Computed values

the zirconium nickel arsenide ZrNiAs in Cmcm, orthorhombic (biaxial ε$_∥$ = -0.8%, (001) plane) was studied in r2SCAN+D3(BJ), where its density of electronic states g(E) within roughly 0.2 eV on either side of the Fermi level equals 0.675 states/eV per atom, its E$_{strained}$ − E$_{unstrained}$ equals 1.389 meV/atom and its average in-plane stress (tensile positive) equals -1.550 GPa. Ni3In2Bi in P6/mmm (P6/mmm order with 67% unlike pairs) was studied in GGA-PBEsol, where its V/N equals 17.4 Å3/atom. Within r²SCAN, the tantalum molybdenum carbide Ta$_3$MoC$_4$ in I4/mmm, tetragonal is found to have a ΔE$_f$ of -0.53 eV/atom. Pt$_8$Zr intermetallic in I4/mmm, tetragonal was studied in r²SCAN, where its mass per unit volume equals 19.34 g/cm^3, its ⟨d$_{NN}$⟩ equals 2.797 Å, its length of lattice vector a equals 8.449 Å, its c lattice constant equals 3.974 Å and its mean distance between the zirconium site and the 12 closest atoms equals 2.801 Å. In experiments on it, a = 8.413, c = 3.955 Å (polycrystal, X-ray diffraction at room temperature). Within r²SCAN, In2Ga3As2Bi3 in Imm2 is found to have a distance from In to its farthest first-shell neighbor of 2.872 Å. MgInB4 in P6/mmm was studied in r²SCAN, where its ΔE$_f$ equals 0.19 eV/atom. Within GGA-PBEsol, the lead cadmium tin selenide Pb$_2$CdSnSe$_4$ in R$\bar{3}$m, rhombohedral (remark: without LO-TO splitting) is found to have a highest optical phonon frequency at Γ of 156 1/cm. Ga$_2$B$_6$N$_5$P$_3$ in P3m1, trigonal was studied in GFN1-xTB (tight binding), where its hole effective mass (harmonic mean over directions) equals 0.423 m_0. Within GGA-PBEsol, AlGa$_4$P$_2$As$_3$ in Imm2, orthorhombic is found to have a hole effective mass (harmonic mean over directions) of 0.168 m_0 and a 50th-percentile optical transition energy of 4.144 eV. Co$_2$Sr$_2$GeSi in P4mm, tetragonal was studied in r²SCAN, where its ΔE$_f$ equals -0.41 eV/atom. BaAs2Nb2O9 in I4/mmm was studied in MACE-MPA-0+D3(BJ) (machine-learned potential), where its V/N equals 13.3 Å3/atom. SrNiSn3 in I4mm was studied in optB88-vdW, where its density of electronic states g(E) within roughly 0.2 eV on either side of the Fermi level equals 0.350 states/eV per atom. Within GGA-PBEsol, V4Fe5Ge in P4/mmm is found to have a calculated VBM–CBM gap of 0.00 eV. Within GLLB-SC, ZnAl2O4 spinel in Fd-3m (+2.4% biaxial strain in the (111) plane) is found to have a calculated min. direct gap of 6.125 eV. the scandium tin nitride ScSnN$_2$ in P4/mmm, tetragonal was studied in GGA-PBEsol, where its bulk modulus K equals 166 GPa. Within r²SCAN, the lutetium vanadium nickel oxide Lu$_2$VNiO$_6$ in R$\bar{3}$, rhombohedral (keeping the La$_2$VNiO$_6$ lattice) is found to have a net magnetization of 0.30 μB per atom.